First-principles data

WTaCo6 in P-6m2 by DFT-PBEsol → total magnetic moment per atom 0.00 μB per atom
ordered Ba0.5Sr0.5VO3 in No. 187 by optB88-vdW → total magnetic moment per atom 0.06 μB per atom
FeMgO3 in No. 148 by DFT (LDA) → total magnetic moment per atom 0.40 μB per atom
Ag2CoSiO4 in Pc by DFT-r2SCAN → total magnetic moment per atom 0.38 μB per atom
RhMnLiO4 in No. 74, ε_[100] = +2%, uniaxial by DFT-r2SCAN → total magnetic moment per atom 0.43 μB per atom
AlVNa2O4 in No. 12, opposite spins on successive (001) layers by HSE03 → total magnetic moment per atom 0.00 μB per atom
Cu2FeSSe2 in P3m1 by DFT-PBEsol → total magnetic moment per atom 0.30 μB per atom
silver chromium diselenide in No. 160, FM ordering by LDA (VWN) → total magnetic moment per atom 0.75 μB per atom; vs measured: AgCrSe2 (hexagonal delafossite-type, polar R3m): saturation moment per atom = 0.7 μB (single crystal, in a saturating field, pulsed-field magnetization)
CsCl-type AuTi by DFT-PBEsol → total magnetic moment per atom 0.37 μB per atom
MnRb2S2 in No. 72 by PBE0 (remark: not the ground state) → total magnetic moment per atom 1.00 μB per atom
Pd3Co3FeMn in No. 99 by RPBE → total magnetic moment per atom 1.60 μB per atom
C14 Laves phase Fe2Nb, under biaxial strain of -1% in the (0001) plane by RPBE → total magnetic moment per atom 0.80 μB per atom
CrHgO3 in No. 127 by DFT-r2SCAN → total magnetic moment per atom 0.40 μB per atom
NiCoAl2 in P4/mmm, on the lattice of RuCoAl2 by DFT-PBEsol → total magnetic moment per atom 0.13 μB per atom
Ni2CoFe in No. 119 by AM05 → total magnetic moment per atom 1.39 μB per atom
Co3Rh3Ru2 in No. 156 by DFT-PBEsol → total magnetic moment per atom 0.74 μB per atom
PdNiCo10Fe2Mn2 in No. 139 by DFT-PBEsol → total magnetic moment per atom 1.33 μB per atom
manganese(IV) oxide in No. 102, at p = 8 GPa by DFT-PBE → total magnetic moment per atom 0.00 μB per atom
V3O4 in Fd-3m, on the lattice of Fe3O4 by DFT-PBE → total magnetic moment per atom 0.29 μB per atom
Sr3TiRuO7 in I4mm, on the lattice of Sr3HfRuO7 by DFT-PBE (remark: doubtful) → total magnetic moment per atom 0.17 μB per atom
ZnFeLa4O8 in No. 1 by PBE+U → total magnetic moment per atom 0.29 μB per atom
RuZrPb2O6 in No. 160 by DFT-PBEsol → total magnetic moment per atom 0.20 μB per atom
Co2Y2O3S3 in No. 115 by rSCAN → total magnetic moment per atom 0.20 μB per atom
ordered Mn3Sn0.5Ge0.5 in No. 123 by DFT-PBEsol (remark: not the ground state) → total magnetic moment per atom 1.58 μB per atom
LuFeO3 in P63cm by RPBE → total magnetic moment per atom 0.89 μB per atom; vs measured: LuFeO3 (orthoferrite, Pnma): saturation moment per atom = 0.0108 μB (in a saturating field, weak ferromagnetic moment of canted antiferromagnet)
NiPtK4 in No. 166, ε_[1-100] = +2%, uniaxial by LDA (VWN) → total magnetic moment per atom 0.01 μB per atom
AlAgNi2 in No. 225, using the Ni2GaAl cell parameters by PBEsol+SOC → total magnetic moment per atom 0.00 μB per atom
GeTiCSn in Pmm2, on the lattice of GePbCSn by DFT-PBE → total magnetic moment per atom 0.11 μB per atom
Y3CoAu5 in R-3 by DFT-PBE → total magnetic moment per atom 0.16 μB per atom
Sn3Co2Fe in No. 65, ε_[100] = -0.5%, uniaxial by DFT-PBEsol → total magnetic moment per atom 0.27 μB per atom
Ni5Fe2 in No. 12, under biaxial strain of +4.5% in the (001) plane by DFT-PBE → total magnetic moment per atom 1.24 μB per atom
CoLi3Na3O4 in No. 186 by PBE+U → total magnetic moment per atom 0.27 μB per atom